[DFT-PBEsol] SnSi2 [I4_1/amd, tetragonal]: volume = 19.2 Å³/atom
[PET-OMAD-S (machine-learned potential)] AuCu3-type Sn3Y: volume = 25.1 Å³/atom
[PET-OMat-S (machine-learned potential)] cubic ReO3 [Pm-3m, cubic], biaxial ε∥ = +2.4%, (001) plane: volume = 14.2 Å³/atom [experiment: unstrained ReO3 (Pm-3m): volume 13.02 Å³/atom (diffraction)]
[MS2] cubic GaP, pressurized to 8 GPa: volume = 19.2 Å³/atom [experiment: GaP (F-43m) at ambient pressure: volume 20.24 Å³/atom (diffraction)]
[DFT-PBEsol] PdRuHfSi2 [I-4m2, tetragonal]: volume = 15.1 Å³/atom
[DFT-r2SCAN] ceria (CeO2) [Fm-3m, cubic], biaxial ε∥ = +1%, (001) plane: volume = 13.6 Å³/atom [experiment: unstrained CeO2 (Fm-3m): volume 13.19 Å³/atom (295 K, diffraction)]
[Tersoff (force field)] wurtzite ZnO, biaxial ε∥ = +1.5%, (0001) plane: volume = 12.0 Å³/atom [experiment: unstrained ZnO (P63mc): volume 11.90 Å³/atom (293 K, diffraction)]
[DFT-PBE] AlB3N4 [P-43m, cubic]: volume = 7.1 Å³/atom
[DFT-PBEsol] δ-TiH2, biaxial ε∥ = -3%, (001) plane: volume = 6.9 Å³/atom [experiment: unstrained TiH2 (Fm-3m): volume 7.42 Å³/atom (diffraction)]
[AM05] YSeH [P-6m2, hexagonal], [11-20] axis strained uniaxially by +1.6%: volume = 16.4 Å³/atom
[DFT-PBE] AlB2-type NbB2: volume = 9.4 Å³/atom
[PW91] fcc Cu: volume = 12.0 Å³/atom [experiment: volume 11.81 Å³/atom (diffraction)]